* trigonal RbKZn2As2 (space group No. 164), using the RbKZn2P2 cell parameters: HSE calculated smallest valence-to-conduction band gap at the same k-point 1.216 eV
* NbMo3 (space group Fm-3m): rev-vdW-DF2 K0 248 GPa
* cubic La3SnO (space group No. 221), +1.6% (001) biaxial strain, out-of-plane dimension fixed: OFR2 near-Fermi-level density of states (DOS, window half-width ≈ 0.2 eV) 0.988 states/eV per atom, E_strain 6.971 meV/atom, average in-plane stress (tensile positive) 2.718 GPa
* monoclinic FeCo3Pd2 (space group No. 10), using the FeCo3Ni2 cell parameters: HISS near-Fermi-level density of states (DOS, window half-width ≈ 0.2 eV) 0.243 states/eV per atom, electron spin polarization in an energy window around EF -28.81 %, maximum atom-resolved spin moment 3.335 Bohr magnetons
* orthorhombic V5Ge (space group No. 65): GGA-PBEsol average volume per atom 13.0 Å³/atom
* hexagonal ZnTe (space group No. 186): CHGNet 0.3.0+D3(BJ) (machine-learned potential) lowest zone-center optical phonon frequency (negative if imaginary) 14.76 cm⁻¹
* hexagonal Zr3IrCoNiAl3 (space group No. 174): r²SCAN basal-plane resistivity due to electron-phonon scattering at 300 K 123.5 μΩ cm, c-axis electron-phonon resistivity at 300 K 15.89 μΩ cm, electron-phonon coupling constant λ 0.349, electron mean free path at 300 K 5.016 nm
* orthorhombic TaTi3Au2 (space group No. 38): HISS near-Fermi-level density of states (DOS, window half-width ≈ 0.2 eV) 0.614 states/eV per atom
* tetragonal HfIn2Al (space group No. 119): r2SCAN-L average volume per atom 20.5 Å³/atom
* MgCd4Se5 (space group I-4): PET-OMAD-S (machine-learned potential) lowest zone-center optical phonon frequency (negative if imaginary) 44.96 cm⁻¹
* trigonal Sr2OsO6 (space group No. 147): r²SCAN formation enthalpy -2.09 eV atom⁻¹
* ZrNiSi2 (space group P4/nmm): r²SCAN K0 141 GPa
* hexagonal LaFBr2 (space group No. 194): LDA average volume per atom 25.0 Å³/atom
* CrAu4 (space group C2/m), +3% biaxial strain in the (001) plane: LDA net spin moment 0.00 μB per atom
* tetragonal MgMoPt6 (space group No. 123): TPSS near-Fermi-level density of states (DOS, window half-width ≈ 0.2 eV) 0.678 states/eV per atom
* YRu2AlSi (space group I4mm): MN15-L calculated band gap Eg 0.00 eV
* tetragonal TaRu3 (space group No. 139): SCAN+rVV10 formation enthalpy -0.15 eV atom⁻¹
* monoclinic Ge3S5Se (space group No. 8): HSE calculated smallest valence-to-conduction band gap at the same k-point 0.986 eV
* hexagonal NbS2 (space group No. 194), using the NbSe2 cell parameters: HSE06+D3(BJ) (remark: without LO-TO splitting) highest-frequency Γ mode without LO–TO splitting 417 cm⁻¹; vs experiment: unstrained NbS2 (3-layer polytype, R3m): highest zone-centre phonon = 450 cm⁻¹ (Raman spectroscopy)
* tetragonal BaSiN2 (space group No. 122): evGW0@r2SCAN calculated smallest valence-to-conduction band gap at the same k-point 3.678 eV; vs experiment: BaSiN2 (Cmce): optical gap = 4.1 eV (roughly, at an unstated temperature)
* rhombohedral H3SBr (space group No. 160), +3% strain along [1-100], no Poisson relaxation: HSE06+D3 (remark: without LO-TO splitting) highest-frequency Γ mode without LO–TO splitting 2255 cm⁻¹
* rhombohedral In7As2Sb5 (space group No. 160): r²SCAN crystallographic density Dx 5.566 g/cm^3, average distance from each atom to its closest neighbor 2.753 Å, lattice constant a 4.551 Å, length of lattice vector c 77.94 Å, ⟨d⟩ from the In site to its 4 NNs 2.787 Å
* monoclinic Hg3SbAs2P3 (space group No. 8): rVV10 largest normal-mode wavenumber at the simulation cell's Brillouin-zone center 379.5 cm⁻¹, E_mix (ref. HgAsP and HgSbP, both R3m) 2.575 meV/atom
* rhombohedral InAlPSb (space group No. 160): GGA-PBEsol average volume per atom 27.0 Å³/atom
* CaAlGa3 (space group I-4m2): LDA (remark: doubtful: it includes the strain energy of another functional's geometry) formation enthalpy -0.39 eV atom⁻¹
* L12 PtCu3, +2.4% (001) biaxial strain, out-of-plane dimension fixed: r²SCAN calculated band gap Eg 0.00 eV; vs experiment: unstrained PtCu3 (ordered L1_2, Pm-3m): band gap = 0 eV (metallic, no gap)
* Cu2ZnSnSe4 (space group I-42m), -2.4% uniaxial strain along [110]: HSE calculated smallest valence-to-conduction band gap at the same k-point 0.676 eV, E_strain 3.555 meV/atom, uniaxial tensile stress (negative in compression) -1.982 GPa; vs experiment: unstrained Cu2ZnSnSe4 (tetragonal (kesterite or stannite), I-4): band gap = 0.93 eV (300 K, spectroscopic ellipsometry)
* tetragonal YInP2O8 (space group No. 119): LDA CBM effective mass 0.52 m_e
* rhombohedral Zr2ZnN (space group No. 166): r²SCAN formation enthalpy -1.08 eV atom⁻¹
* orthorhombic SrCaIr2Fe2Si4 (space group No. 21): MS-B86bl near-Fermi-level density of states (DOS, window half-width ≈ 0.2 eV) 0.598 states/eV per atom
* hexagonal LiO (space group No. 194), +1.6% (10-10) biaxial strain, out-of-plane dimension fixed: PET-MAD-S 1.6 (machine-learned potential) E_strain 2.425 meV/atom, average in-plane stress (tensile positive) 2.960 GPa
* CsGeI3 (space group R3m): r²SCAN lowest zone-center optical phonon frequency (negative if imaginary) 25.91 cm⁻¹